DFT results

crystal; functional; bulk modulus [GPa]; experiment
double hexagonal close-packed lanthanum metal; r²SCAN; 23; bulk modulus 27.9 GPa (4-layer polytype, CRC handbook value)